Calculated properties

- CuAu-ordered CuInS₂, +3% biaxial strain in the (100) plane: PBEsol calculated VBM–CBM gap 0.0 eV [measured: unstrained CuInS2 (chalcopyrite, I-42d): band gap = 1.54 eV (298 K)]
- La2N (P-3m1): HSE06 calculated VBM–CBM gap 0.0 eV
- Sr₂GeO₄ (Ama2, no. 40), -3% biaxial strain in the (010) plane: rev-vdW-DF2 calculated VBM–CBM gap 3.2 eV
- ordered SnS₀.₄Se₀.₄Te₀.₂ (R3m, no. 160), on the lattice of Ge5S2Se2Te: PBEsol (remark: doubtful: it relaxed to a cell whose proportions differ from the given one's by over 8%) calculated VBM–CBM gap 0.0 eV
- ordered In₀.₅Al₀.₅N (P3m1, no. 156), at 7.5 GPa: HSE06 calculated VBM–CBM gap 2.3 eV [measured: In0.5Al0.5N (alloy, wurtzite, P63mc): optical gap = 2.56 eV (film, sputtered on sapphire, degenerate n-type 10^20-10^21 cm-3, Burstein-Moss shifted)]
- CuAl2-type CuIn₂ (I4/mcm, no. 140): TM calculated VBM–CBM gap 0.0 eV
- LaCoGa₃ (I4mm, no. 107): LDA calculated VBM–CBM gap 0.0 eV
- NbS₂ (R3̄m, no. 166): BEEF-vdW calculated VBM–CBM gap 0.0 eV [measured: NbS2 (P63/mmc): band gap = 0 eV (a metal, no gap)]
- WMoPt2Al4 (Pmmm): HSEsol calculated VBM–CBM gap 0.0 eV
- AgTlTe (Pnma, no. 62), +1.6% biaxial strain in the (001) plane: AM05 calculated VBM–CBM gap 0.6 eV
- ordered In₀.₂Sc₀.₂Al₀.₆N (R3m, no. 160), -1.2% uniaxial strain along [0001]: HSE12 calculated VBM–CBM gap 3.3 eV
- MgS2 (Pa-3), +2% biaxial strain in the (001) plane: r2SCAN+D3(BJ) calculated VBM–CBM gap 2.8 eV
- Ga2AlBAs4 (P-42m): HSE06 calculated VBM–CBM gap 1.2 eV
- Ga₂AlN₂Sb (Cm, no. 8): HSE06 calculated VBM–CBM gap 0.0 eV
- BaAl₂Te₄ (Cccm, no. 66): r2SCAN+SOC calculated VBM–CBM gap 1.8 eV
- ordered PbSnSe₀.₅Te₁.₅ (R3m, no. 160), -1% biaxial strain in the (0001) plane: PBEsol0 calculated VBM–CBM gap 1.0 eV
- MgBePN₃ (Cm, no. 8): HSE06 calculated VBM–CBM gap 5.3 eV
- Na₂ThP₂ (P3̄m1, no. 164), +1.5% uniaxial strain along [0001]: HSE06 calculated VBM–CBM gap 2.0 eV
- ZrHf₂SSe₅ (P3m1, no. 156), -1.5% uniaxial strain along [11-20], other dimensions held: r2SCAN0 calculated VBM–CBM gap 1.8 eV
- Ba2CoAl (R3m), on the lattice of Ba2CoGa: r2SCAN+rVV10 calculated VBM–CBM gap 0.0 eV
- Ta₅V (P4/mmm, no. 123): PBEsol+DMFT calculated VBM–CBM gap 0.0 eV
- GeSi2 (I41/amd), -2% uniaxial strain along [100]: PBEsol calculated VBM–CBM gap 0.2 eV
- CuAu-ordered Ga₀.₅Al₀.₅N, +3.38% shear strain between [100] and [001]: HSEsol calculated VBM–CBM gap 4.1 eV
- YTiB₄ (Pmmm, no. 47): r2SCAN calculated VBM–CBM gap 0.0 eV